First-principles data

We ran PET-OMat-S (machine-learned potential) on Ag$_{3}$Cu$_{2}$AuIn$_{2}$ [Pmm2] and found that its mean atomic volume is 18 A^3/atom.
When a NiCo$_{2}$SiGe(11$\bar{2}$0) slab [P3m1] (5.7 Å film) is calculated with rSCAN, the N(E) within ~0.2 eV of E$_{F}$ is 0.872 states/eV per atom.
When a TiCu(11$\bar{2}$0) slab [P$\bar{6}$m2] (8.1 Å film) is calculated with BLYP, the N(E) within ~0.2 eV of E$_{F}$ is 1.214 states/eV per atom.
We ran PBE+D3(BJ) on a two-dimensional (2D) nanosheet of antimony(III) selenide [Pnma] (1 layer) and found that its ionisation energy is 5.2 eV. Experimentally, Sb2Se3 (orthorhombic, Pbnm setting, Pnma) has an ionisation energy of 5.13 eV ((100) face, XPS valence band edge and secondary electron cut-off).
We ran PBE on a neutral oxygen vacancy defect ($\mathrm{Vac_{O}}$) (site 2 of 2) in MgZnO$_{2}$ [Cmmm] (32-atom cell, from the pure elements) and found that its defect formation energy is 4.5 eV.
When a C49-titanium disilicide(001) slab (8.9 Å film) is calculated with PBEsol, the average nearest-neighbor distance ⟨d$_{NN}$⟩ is 2.463 Å, the distance between the top and bottom atomic planes of the slab is 7.333 Å and the min. internuclear distance is 2.365 Å.
We ran vdW-DF-C09 on a neutral C vacancy (site 1 of 2) in HfTa2C3 [Immm] (30-atom cell) and found that its N(E) within ~0.4 eV of E$_{F}$ is 0.269 states/eV per atom.
We ran PBE on oxygen replacing nitrogen ($\mathrm{O_{N}}$) (next to 5 Nb and 1 Ti) in TiNb$_{2}$CN$_{2}$ [I4mm] (10% O) and found that its a-axis lattice constant is 3.120 Å, its c-axis lattice parameter is 13.15 Å, its average distance from the dopant site to its 6 nearest neighbors is 2.340 Å and its volume change per atom is 0.517 %.